DFT results

When Cl4 Mg1 Zn1 (C2/m) is calculated with PBE+D3(BJ) (remark: doubtful), the hole mass (harmonic mean over directions) is 1.356 m_e.
We ran GFN1-xTB (tight binding) on a 2D sheet of niobium disulfide (uniaxial strain εyy = -1.5%, y in-plane and ⊥ shortest lattice vector) and found that its computed band gap is 0.00 eV.
As measured, InGaP2 (alloy, F-43m) has a highest zone-centre phonon of 372 cm⁻¹ (infrared transmission). When CuPt-type InGaP₂ is calculated with GGA-PBE (remark: without LO-TO splitting), the highest zone-center phonon frequency is 339 cm-1.
We ran MACE-MPA-0 (machine-learned potential) on Nb1 O4 Zr1 (P4̄m2) and found that its elastic constant C11 is 314.8 GPa, its elastic constant C12 is 225.0 GPa, its elastic constant C13 is 83.54 GPa, its elastic constant C33 is 280.6 GPa and its elastic constant C44 is -35.89 GPa.
When La2 O6 Ru1 Ti1 (P4/mmm) is calculated with PET-OMat-S (machine-learned potential), the volume is 12.5 Å³/atom.
When Al2 La1 O6 Sc1 (R32) is calculated with GGA-PBE, the mean electron effective mass is 2.17 m_e.
When tetragonal lead titanate (P4mm) (-1.5% isotropic strain within the (100) plane) is calculated with GGA-PBEsol, the lowest optical phonon at the zone centre (negative if imaginary) is 77.22 cm⁻¹.
When β-germanium nitride (ε_[0001] = +1.5%, uniaxial) is calculated with PBEsol0, the computed smallest direct gap is 4.167 eV.
In experiments on unstrained Na2SO4 (Fddd), the volume is 12.67 Å³/atom (diffraction). We ran WC on thenardite (sodium sulfate) (+3% isotropic strain within the (001) plane) and found that its volume is 13.4 Å³/atom.
When a 2D sheet of As1 S1 Sb1 Te2 is calculated with HSEsol, the computed band gap is 0.81 eV.
When Pb5STe4 (I4/mmm) (-0.75% biaxial strain in the (001) plane) is calculated with GFN1-xTB (tight binding), the volume is 28.3 Å³/atom.
We ran PET-OMAD-S (machine-learned potential) on Pt1 S8 Sn1 Zr2 (C2/m) (+1.2% isotropic strain within the (100) plane) and found that its volume is 22.0 Å³/atom.
We ran PBE0@PBE on AlB5N6 (R32) (-2% biaxial strain in the (0001) plane) and found that its computed smallest direct gap is 6.081 eV.
Measurements on Si0.5Ge0.5 (alloy, amorphous) find an optical gap of 1.43 eV (film, hydrogenated a-Si,Ge:H, about 50 at.% Ge, magnetron sputtered, Tauc plot). We ran GW (G0W0@PBE) on SiGe (I-4m2) (+2% uniaxial strain along [110]) and found that its computed band gap is 0.80 eV.
We ran GGA-PBE on Al1 Ga2 N6 Sc3 (Cm) (pressure: 12 GPa) and found that its mean electron effective mass is 0.71 m_e.
When cubic perovskite CsCaCl3 (Pm-3m) (-1.5% biaxial strain in the (110) plane) is calculated with GGA-PBE (remark: without LO-TO splitting), the highest zone-center phonon frequency is 264 cm-1.